W2Mo2Te5SSe2 (Cm) | HSE03 | calculated E_gap 1.01 eV
rock-salt AgCl (Fm-3m), +1% biaxial strain in the (001) plane | TASK | calculated E_gap 2.33 eV; vs observed: unstrained AgCl (Fm-3m): band gap = 3.2 eV (298 K)
cubic perovskite strontium stannate | HSE06@PBE | calculated E_gap 3.13 eV; vs observed: SrSnO3 (Pnma): band gap = 3.93 eV
tetragonal zirconium titanium nitride ZrTiN2 (P4/mmm, #123), +1% uniaxial strain along [001] | optB88-vdW | calculated E_gap 0.00 eV
orthorhombic zirconium disulfide (ZrS2) (Pca21, #29) | r2SCAN | calculated E_gap 1.26 eV; vs observed: ZrS2 (P-3m1): band gap = 1.82 eV
diamond cubic Si (Fd-3m) | B3LYP | calculated E_gap 1.87 eV; vs observed: band gap = 1.1 eV (crystalline)
orthorhombic Ge1 O4 Si1 (Cmmm, #65) | PBE | calculated E_gap 2.59 eV
tetragonal intermetallic Re3Ir (I4/mmm, #139), -2% biaxial strain in the (001) plane | r2SCAN | calculated E_gap 0.00 eV
tetragonal rhenium molybdenum oxide ReMoO6 (P4/nmm, #129) | revPBE | calculated E_gap 0.00 eV
orthorhombic nickel gallium arsenide Ni2GaAs (Pmn21, #31), +2% uniaxial strain along [010] | LDA | calculated E_gap 0.00 eV
rutile germanium dioxide | HSE06@PBE | calculated E_gap 3.46 eV; vs observed: band gap = 4.6 eV (rutile, single crystal, spectroscopic ellipsometry)
tetragonal indium gallium aluminum nitride InGa3Al2N6 (P-4m2, #115) | HSE06@PBE | calculated E_gap 2.49 eV
Ge2 S1 Se1, two-dimensional crystal, -1.2% biaxial strain in its plane | PBE0@PBE | calculated E_gap 1.72 eV
PtSe2, sheet, +4% uniaxial strain in its plane, at right angles to a shortest lattice vector | GLLB-SC | calculated E_gap 1.73 eV
Zr2CSn MAX phase (P63/mmc, #194) | revTPSS | calculated E_gap 0.00 eV
InSc3N4 (Pmm2), +1% biaxial strain in the (001) plane | HSE06 | calculated E_gap 2.41 eV
molybdenum tungsten telluride MoW3Te8, two-dimensional crystal | HSEsol | calculated E_gap 1.64 eV
trigonal sodium tetrachloroindate (NaInCl4) (P3m1, #156), on the lattice of NaInBr4 | PBE+D3(BJ) | calculated E_gap 0.00 eV
Sc2GeTiO7 (Cm) | HSEsol | calculated E_gap 5.91 eV
tetragonal potassium gold thallium iodide K2AuTlI6 (P4/mmm, #123) | WC | calculated E_gap 0.00 eV
half-Heusler TiNiSi, +1.6% uniaxial strain along [111], other dimensions held | GW (G0W0@PBE) | calculated E_gap 1.05 eV
α-Bi2SeO5, -0.8% biaxial strain in the (001) plane | PBE0 (remark: doubtful: the step to a band edge, which was taken from another method's bands, may not hold here) | calculated E_gap 4.62 eV
tetragonal barium zirconium tin oxide Ba2ZrSnO6 (P4/mmm, #123), at 8 GPa | PBEsol | calculated E_gap 3.76 eV; vs observed: BaZr0.5Sn0.5O3 (alloy, Pm-3m) at ambient pressure: band gap = 4.2 eV (UV-vis diffuse reflectance at room temperature)
tetragonal Ge2 Si1 Sn1 (P-4m2, #115), -1% uniaxial strain along [100] | HSE06 (remark: doubtful: the step to a band edge, which was taken from another method's bands, may not hold here) | calculated E_gap 0.60 eV
hexagonal magnesium sulfide (MgS) (P63mc, #186), +1% biaxial strain in the (0001) plane | PBEsol | calculated E_gap 3.19 eV
rhombohedral Ge1 N8 Si3 Sn1 Zr1 (R3m, #160) | PBE0@PBE | calculated E_gap 2.90 eV
Sn4Ge2HfSiO16 (Fmmm), +3.6% shear strain between [001] and [010] | PBE0@PBE | calculated E_gap 3.98 eV
monoclinic rubidium gallium aluminum oxide Rb6GaAlO6 (Cm, #8), -1.2% biaxial strain in the (001) plane | HSE06@PBE | calculated E_gap 4.04 eV
tetragonal silicon diselenide (SiSe2) (I-42d, #122) | PBE | calculated E_gap 2.44 eV; vs observed: SiSe2 (phase not stated): band gap = 2.4 eV
monoclinic Cl1 In1 Li1 P1 (P2/m, #10), at 3 GPa | r²SCAN+D3(BJ) | calculated E_gap 0.00 eV
CsPbSnI5 (Fmmm), +1% uniaxial strain along [010], other dimensions held | PBE | calculated E_gap 1.74 eV
trigonal intermetallic CuIn (P-3m1, #164), on the lattice of AuIn | r2SCAN | calculated E_gap 0.00 eV